Compound; Space group; Case; Method; Remark; V/N [Å³/atom]; observed
Ba₂BeN₂; I4/mmm, No. 139; +1.5% [100] uniaxial strain; mBEEF; -; 20.7; -
MgLaNi2P2; P-3m1; -; MS0; -; 15.8; -
KZn₂AlS₄; I4̄2m, No. 121; -; PET-MAD-S 1.6+D3(BJ) (machine-learned potential); -; 21.6; -
Nb4S7Se; Cm; -; HSE06+D3(BJ); -; 18.6; -
MgZnSSe; Pmm2; -; HSE12; -; 22.8; -
MoPt2-type WPt₂; -; -; DFT-PBEsol; -; 15.0; -
IrPb; Cmcm, No. 63; -; HSEsol+SOC; -; 20.2; IrPb (P63/mmc): volume 19.21 Å³/atom (diffraction)
caesium telluride (Cs₂Te); Fm3̄m, No. 225; -; WC; -; 56.2; -
ZrNbAs; I4/mmm, No. 139; ε_biax = -0.8% in the (001) plane; DFT-PBEsol; -; 17.8; -
MgZn₅O₆; P3̄m1, No. 164; -; vdW-DF-cx; -; 9.8; -
Ga₂S₂Se; I4₁md, No. 109; -; PET-OMAD-S+D3(BJ) (machine-learned potential); -; 23.1; -
rhombohedral perovskite praseodymium aluminate; -; -; rMS-RPBEl; doubtful: the cell isn't fully relaxed; 10.8; volume 10.78 Å³/atom (diffraction)
BaPd3Au2; P6/mmm; -; DFT-PBEsol; -; 19.8; -
zinc sulphide (ZnS); P3m1, No. 156; ε_biax = -1% in the (101̄0) plane; Stillinger-Weber (force field); -; 19.6; unstrained ZnS (P63mc): volume 19.81 Å³/atom (diffraction)
NaK2AgO2; I4/mmm; -; PET-OMat-S (machine-learned potential); -; 22.2; -
LaAg₄Si₂; I4/mmm, No. 139; -; PET-OMat-S (machine-learned potential); -; 19.4; -